Computed values

Crystal	Space group	Case	Theory	Remark	Result	observed
Al5Ni2	P63/mmc, no. 194	-	EAM (force field)	doubtful: it relaxed to a cell whose proportions differ from the given one's by over 8%; without LO-TO splitting	highest phonon wavenumber at q = 0 (without LO–TO splitting) 332 cm⁻¹	-
lithia	Fm-3m, no. 225	-	PET-OMAD-S+D3(BJ) (machine-learned potential)	-	VRH shear modulus G 79.24 GPa; VRH-averaged elastic modulus E 185.3 GPa; C11 227.1 GPa; C12 26.45 GPa; C44 67.64 GPa; Poisson's ratio (Voigt–Reuss–Hill average) 0.169	Young's modulus 140 GPa (ceramic), C11 216 GPa, C12 21.5 GPa (300 K, inelastic neutron scattering), C44 67 GPa
AlLa2LuO6	R-3, no. 148	-2.25% (0001) biaxial strain	PBE	-	strain perpendicular to the (0001) plane 1.982 %	-
α-H2NNa	Fddd, no. 70	+4.5% strain applied along the [001] axis	PBEsol	-	average electron effective mass 0.44 m_e	-
Ta3Nb2C5	C2/m	+2% uniaxial strain along [010]	PET-OMAD-S (machine-learned potential)	-	mean atomic volume 11.1 Å^3/atom	-
Al2InN4Sc	I-4, no. 82	+1.2% strain applied along the [001] axis	PBEsol	-	mean atomic volume 12.5 Å^3/atom	-
HfVPtTe6	P3m1	+1.5% biaxial strain in the (0001) plane	PBE+D3(BJ)	-	mean atomic volume 26.5 Å^3/atom	-
Ba2O6TeZn	Fm-3m, no. 225	+1% (001) biaxial strain	PBEsol	-	energy relative to the unstrained structure 1.048 meV/atom; average in-plane stress (tensile positive) 1.338 GPa	-
O5WZr	Pmm2, no. 25	-	r2SCAN	doubtful: it includes the strain energy of another functional's geometry	formation energy per atom -2.73 eV per atom	-
mercury(I) iodide	F-43m, no. 216	-	SevenNet-0 (machine-learned potential)	doubtful: it includes the strain energy of another functional's geometry	ΔE relative to I4/mmm 196.7 meV/atom	-
zinc tin nitride	P-4m2, no. 115	-	PET-OMat-S (machine-learned potential)	-	mean atomic volume 13.9 Å^3/atom	-
ZnSiN2	R3m	+1.2% biaxial strain in the (0001) plane	PBEsol	-	strain perpendicular to the (0001) plane -0.616 %	-
N2ScTi	Pmmn, no. 59	+2% axial strain along [010] at fixed cross-section	PBE	-	mean nearest-neighbour distance 2.155 Å; minimum first-shell distance around Sc 2.214 Å; longest Sc–X distance (X = first-shell neighbor) 2.249 Å	-
Al2SnZr	Pmm2, no. 25	+2% strain applied along the [100] axis	PBEsol	-	electronic density of states near the Fermi level (within about 0.2 eV) 0.422 states/eV per atom; energy relative to the unstrained structure 3.301 meV/atom; stress along the uniaxial loading direction (positive for tension) 2.518 GPa	-
ordered W0.5Mo0.5S2	Pm, no. 6	(001) plane strained biaxially by +2.25%, remaining dimensions unchanged	r2SCAN	-	orientationally averaged effective hole mass (harmonic average) 0.585 m_e	-
aluminium niobate	P-4m2, no. 115	-	SevenNet-0 (machine-learned potential)	without LO-TO splitting	highest phonon wavenumber at q = 0 (without LO–TO splitting) 700 cm⁻¹	-